Computed values

triclinic C18H10Cl2O2S2 (P-1, triclinic), uniaxial strain ε = -1.2% along [100] by HISS → computed lowest direct bandgap 2.250 eV; vs observed: unstrained C18H10Cl2O2S2 (P-1): optical gap = 2.08 eV (295 K, optical spectroscopy)
n-butane (C4H10), under 1 GPa pressure by HSE06+D3 → maximum first-shell bond length around hydrogen 1.095 Å, volumetric strain -9.008 %
Au (I4/mmm) by DFT (PBEsol) → N(E) within ~0.2 eV of EF 0.284 states/eV per atom, average band velocity magnitude at EF 13.71 10⁵ m/s, elastic stiffness c11 159.5 GPa, elastic stiffness c12 164.9 GPa, elastic stiffness c13 163.6 GPa, elastic stiffness c33 237.6 GPa
C29H23OP (Cc), at 1 GPa by optB88-vdW → computed energy band gap 3.41 eV
tetragonal ordered ZnSe0.2Te0.8 (I-4m2, tetragonal) by DFT (r2SCAN) → elastic stiffness c13 41.14 GPa, elastic stiffness c33 73.64 GPa, elastic stiffness c44 34.63 GPa, Poisson's ratio (Hill) 0.287, polycrystalline P-wave velocity 3.952 km/s, polycrystalline shear wave velocity 2.159 km/s
monoclinic Cu-In-Ga compound Cu2InGa4 (C2/m, monoclinic) by PET-MAD-S 1.6 (machine-learned potential) (remark: without LO-TO splitting) → ω_max(Γ) 272 cm-1
triclinic Al2C6Cl10N2S4 (P-1, triclinic), under 4.5 GPa pressure by HSE06+D3 → V/N 18.2 Å3/atom; vs observed: Al2C6Cl10N2S4 (P-1) at ambient pressure: volume = 22.63 Å³/atom (293 K, diffraction)
trigonal potassium thallium zinc phosphide (KTlZn2P2) (P-3m1, trigonal) by DFT (r2SCAN) → ΔHf -0.36 eV atom⁻¹
scheelite-type CaO4Se by DFT-LDA → effective mass of electrons 0.57 mₑ
hexagonal cadmium sulfide (CdS) (P63mc, hexagonal), starting from the P63mc structure by mBEEF → V/N 25.8 Å3/atom; vs observed: CdS (F-43m): volume = 24.81 Å³/atom (diffraction)
triclinic C10H10Cl2HgN6O2 (P-1, triclinic) by HSE06+D3(BJ) → computed energy band gap 3.86 eV
monoclinic C6H16I2N2Pd (C2/c, monoclinic) by r2SCAN+rVV10 → hole eff. mass (directional harmonic avg.) 2.390 mₑ